Benchmark for SrCoAs2O7 (P21/c)

### Volume
| source | value | notes |
|---|---|---|
| expt. | 13.77 Å³/atom | 297 K, diffraction |
| r²SCAN+U | 13.82 Å³/atom | calculated |